Calculated properties

hexagonal Ga3Ir2Ti3 (P-62m, no. 189), keeping the Ti3Co2Ga3 lattice / GGA-PBEsol / minimum optical phonon frequency ω_min at the Γ point (imaginary modes negative) 117.2 cm^-1
monoclinic ordered NbSe0.75S1.25 (Cm, no. 8) / rVV10 / enthalpy of formation -1.0 eV/atom
monoclinic WTiZrSi6 (P2, no. 3) / r²SCAN / enthalpy of formation -0.4 eV/atom
tetragonal GaZnTaSi (I-4m2, no. 119) / r²SCAN / volume per atom 15 A^3/atom
monoclinic IrRu2V3 (C2/m, no. 12) / PET-OMat-S (machine-learned potential) / enthalpy of formation -0.3 eV/atom
rhombohedral Sc2MgSiO6 (R3, no. 146) / MGGAC / directional harmonic mean hole mass ⟨1/mh*⟩⁻¹ 2.107 m_0
tetragonal Ge5Si (I-4m2, no. 119), +1.6% biaxial strain in (001), no Poisson relaxation / r²SCAN / strain energy Es 5.517 meV/atom / mean in-plane stress (negative in compression) 2.633 GPa
monoclinic ordered ZnS0.4Se0.2Te0.4 (Cm, no. 8) / r²SCAN (remark: without LO-TO splitting) / top zone-centre optical mode 307 cm^-1
monoclinic ordered Sc0.25In0.25Al0.5N (C2/m, no. 12), biaxially strained by +1% in the (001) plane / r²SCAN / longest Al bond length in the first coordination shell 2.134 Å / strain component in the direction normal to (001) -0.680 %
triclinic ordered BaSrTiTe3.5Se0.5 (P1, no. 1), under an applied pressure of 4 GPa / r²SCAN (remark: doubtful: it relaxed to a cell whose proportions differ from the given one's by over 8%; without LO-TO splitting) / top zone-centre optical mode 355 cm^-1
B19 AuTi (Pmma, no. 51) / MACE-MPA-0 (machine-learned potential) / volume per atom 17 A^3/atom; vs measured: AuTi (Pm-3m): volume 17.23 Å³/atom (diffraction)
trigonal AlAsSiS (P3m1, no. 156) / rev-vdW-DF2 / C13 12.33 GPa / C33 29.15 GPa / C44 8.22 GPa / VRH Poisson's ratio 0.248
tetragonal IrRh2Sb (I4/mmm, no. 139) / HSE / volume per atom 15 A^3/atom
cubic molybdenum dinitride (Fd-3m, no. 227) / PET-OMAD-S (machine-learned potential) / volume per atom 26 A^3/atom
orthorhombic Sr2BaO3 (Immm, no. 71) / Hartree-Fock+SOC / volume per atom 19 A^3/atom
MoNi (P4/mmm) / HSE / calculated band-gap energy 0.0 eV
orthorhombic barium orthoplumbate (Pbam, no. 55) / r²SCAN+rVV10 / enthalpy of formation -2.2 eV/atom
HfSeH2 (R3m) / PET-OMAD-S (machine-learned potential) / volume per atom 12 A^3/atom
cubic SnAgSc2 (Fm-3m, no. 225) / r²SCAN-L / volume per atom 21 A^3/atom
hexagonal carborundum (P-6m2, no. 187), under uniaxial strain of -2% in the [0001] direction / GFN1-xTB (tight binding) / strain energy Es 0.395 meV/atom / axial stress under uniaxial loading (tensile positive) -0.391 GPa
tetragonal RhMgN (P42/mmc, no. 131) / AM05 / volume per atom 13 A^3/atom
Mg3BN3 (P4/mmm), +1.2% shear strain between [110] and [001] / rSCAN / strain energy Es 0.148 meV/atom / shear stress component 0.368 GPa
monoclinic CaAsPN4 (Cc, no. 9) / HSE / calculated minimum direct band gap 4.810 eV
triclinic C2BrNO (P-1, no. 2), under an applied pressure of 1.5 GPa / rVV10 / calculated minimum direct band gap 2.297 eV
Pd3Cu2Ge (Cmmm) / r²SCAN / density of states N(E) averaged over approximately EF ± 0.2 eV 0.258 states/eV per atom
tetragonal Al3CuPt2 (P4/mmm, no. 123) / r²SCAN / cell parameter a 3.110 Å / unit-cell parameter c 8.658 Å / density ρ 10.60 g/cm³ / mean NN distance 2.622 Å / average distance d_avg from Pt to the 14 nearest atoms 2.815 Å
trigonal Al6P4AsSb (P3m1, no. 156) / r²SCAN / volume per atom 22 A^3/atom
tetragonal Sc2Se (P4/nmm, no. 129) / HSE / volume per atom 22 A^3/atom
cubic mercuric peroxide (Pa-3, no. 205) / PET-MAD-S 1.6 (machine-learned potential) / minimum optical phonon frequency ω_min at the Γ point (imaginary modes negative) 45.85 cm^-1
orthorhombic Y4AsTe3 (Cmmm, no. 65) / BEEF-vdW / enthalpy of formation -1.4 eV/atom
orthorhombic ordered In0.5Ga0.5VAs2 (Amm2, no. 38) / HSE / enthalpy of formation -0.4 eV/atom
tetragonal HfZnN2 (I-42d, no. 122), biaxially strained by +1.6% in the (001) plane / GGA-PBEsol / strain energy Es 2.938 meV/atom / mean in-plane stress (negative in compression) 2.178 GPa